Simulation summary

Compound, Space group, System, Method, Remark, Result, lab value
lead(IV) oxide, I41/amd, -1.5% biaxial strain in the (100) plane, PBEsol, -, average volume per atom 15.8 Å³ per atom, unstrained PbO2 (P42/mnm): volume = 13.88 Å³/atom (diffraction)
PtAg4Sn, C2/m, -, HSE06, -, lowest optical-branch frequency at the BZ center (negative for an imaginary mode) 58.33 cm⁻¹, -
Ta2NbWRu2, Cmmm, at 5 GPa, HSE06, -, average volume per atom 15.7 Å³ per atom, -
TaNbN2, Fmmm, -, HSE06, -, E_f -0.68 eV/atom, -
TaNbP2, Pmm2, -0.75% biaxial strain in the (010) plane, HSE12s, -, electronic density of states near the Fermi level (within about 0.2 eV) 0.070 states/eV per atom; E_strain 1.997 meV/atom; average in-plane stress (σxx + σyy)/2 (tensile > 0) -2.858 GPa, -
fluorite-type CoSi2, Fm-3m, -1% biaxial strain in the (111) plane, CHGNet 0.3.0 (machine-learned potential), -, average volume per atom 12.8 Å³ per atom, unstrained CoSi2 (Fm-3m): volume = 12.87 Å³/atom (diffraction)
BaCaSbF, P4/nmm, -, PBEsol, without LO-TO splitting, maximum zone-center phonon frequency (no LO-TO splitting) 233 cm⁻¹, -
Nb2TiSiC4, P3m1, -, HSE06, -, E_f -0.06 eV/atom, -
zinc-blende aluminium phosphide, F-43m, -1% uniaxial strain along [110], PET-OMAD-S (machine-learned potential), -, "E_strain 0.813 meV/atom; uniaxial stress (+ tensile, − compressive) -1.227 GPa", -
Li2PdIn, F-43m, -, PET-OMAD-S (machine-learned potential), without LO-TO splitting, maximum zone-center phonon frequency (no LO-TO splitting) 378 cm⁻¹, -
In3Al2P3Sb2, R3m, -, PET-OMat-S+D3(BJ) (machine-learned potential), -, average volume per atom 26.8 Å³ per atom, -
Pb2CaBiBr2Cl, P4/mmm, -, LAK, -, electronic density of states near the Fermi level (within about 0.2 eV) 0.112 states/eV per atom, -
1T-silicon ditelluride, P-3m1, -, PBEsol, -, polarization-averaged intraband plasma energy 4.105 eV; ωp (basal plane) 4.855 eV; intraband plasma frequency ωp (E ∥ c) 1.845 eV; orientationally averaged ρλ figure of merit 19.11 10⁻¹⁶ Ω m²; ρ0λ within the basal plane 13.72 10⁻¹⁶ Ω m², -
BiSeI, P63mc, -, vdW-DF-cx, -, elastic stiffness coefficient c13 14.32 GPa; elastic stiffness coefficient c33 31.31 GPa; elastic stiffness coefficient c44 12.47 GPa; ν (Hill average) 0.271, -
strontium orthogermanate, Fddd, -, HSE06, -, calculated Eg (direct) 5.350 eV, -
LaScIn2O6, R-3, -0.8% uniaxial strain along [11-20], SevenNet-l3i5+D3(BJ) (machine-learned potential), -, "E_strain 0.483 meV/atom; uniaxial stress (+ tensile, − compressive) -1.268 GPa", -
BaLaCu2Bi2, P-3m1, -, WC, -, electronic density of states near the Fermi level (within about 0.2 eV) 0.555 states/eV per atom, -
Cs2RbAlF6, R-3, on the lattice of Cs2RbRhF6, LDA, -, calculated energy gap 6.10 eV, -
SrZn2F6, C2/m, -, r2SCAN+D4, -, E_f -3.13 eV/atom, -
ScMnAsO, P4/nmm, "+1% biaxial strain in the (001) plane, other dimensions held", PBEsol+SOC, -, calculated energy gap 0.00 eV, -
Au3AgCu2, P4/mmm, -, MACE-MPA-0 (machine-learned potential), -, E_f -0.05 eV/atom, -
RhNi2Al3, P-3m1, -, WC, -, electronic density of states near the Fermi level (within about 0.2 eV) 0.551 states/eV per atom, -
Ca3In2Ge, Cmmm, -, rev-vdW-DF2, -, E_f -0.55 eV/atom, -
Sr2PdSe, R-3m, on the lattice of Ba2PdSe, PBEsol, -, calculated energy gap 0.71 eV, -